DFT results

[LDA] monoclinic AlB2N3 (space group Cm): volume = 8.9 Å³/atom
[PBE] Sc2Ni2Sn (space group P4/mbm): volume = 17.1 Å³/atom; vs experiment: volume 17.00 Å³/atom (diffraction)
[LDA] hexagonal ordered Sn0.5Ge0.5 (space group P63/mmc), at 6 GPa: volume = 21.1 Å³/atom
[LDA] monoclinic Pb3Se2Te (space group C2/c): volume = 28.7 Å³/atom
[PET-MAD-S 1.6 (machine-learned potential)] orthorhombic SrTaNb2O6 (space group Amm2), -2% biaxial strain in the (100) plane: volume = 12.3 Å³/atom
[LDA] rhombohedral ordered Mg0.5Hg0.5Se (space group R3m), -1% biaxial strain in the (10-10) plane: volume = 26.5 Å³/atom
[PBE] cubic CuSrH3 (space group Pm-3m): volume = 10.7 Å³/atom
[PBE] face-centered cubic copper: volume = 11.9 Å³/atom; vs experiment: volume 11.83 Å³/atom (diffraction)
[SevenNet-0 (machine-learned potential)] trigonal ordered Hg0.5Zn0.5S0.5Te0.5 (space group P3m1), at 3 GPa: volume = 26.3 Å³/atom
[SevenNet-l3i5 (machine-learned potential)] trigonal ordered PbSi0.5Ge1.5 (space group P3m1): volume = 28.6 Å³/atom
[PBEsol] orthorhombic LiMnRhO4 (space group Imma), +1% uniaxial strain along [100]: volume = 10.2 Å³/atom
[vdW-DF-cx] orthorhombic lead zirconate (space group Amm2): volume = 14.5 Å³/atom; vs experiment: volume 14.36 Å³/atom (diffraction)